Calculated properties

| Formula | Symmetry | Theory | Average volume per atom [Å³ per atom] | measured |
|---|---|---|---|---|
| Ge1 S2 | I-42d, No. 122 | DFT-r2SCAN | 24.2 | volume 22.88 Å³/atom (diffraction) |
| Br1 Sc1 Te1 | Pmmn, No. 59 | r2SCAN+D4 | 30.7 | - |
| monoclinic AlNbO4 | C2/m, No. 12 | r2SCAN+D4 | 11.7 | - |
| As2 Pt1 Y2 | P63mc, No. 186 | DFT-r2SCAN | 22.2 | - |
| Mo1 Si1 Ti1 | P-62m, No. 189 | DFT-r2SCAN | 15.0 | - |
| B2 Na3 O6 Sc1 | P312, No. 149 | DFT-r2SCAN | 11.7 | B2 Na3 O6 Sc1 (P21/c): volume 11.13 Å³/atom (153 K, diffraction) |
| C1 Nb2 Se2 | P-3m1, No. 164 | vdW-DF3-opt2 | 17.1 | - |
| P2 Ti1 | Pnma, No. 62 | DFT-r2SCAN | 14.2 | - |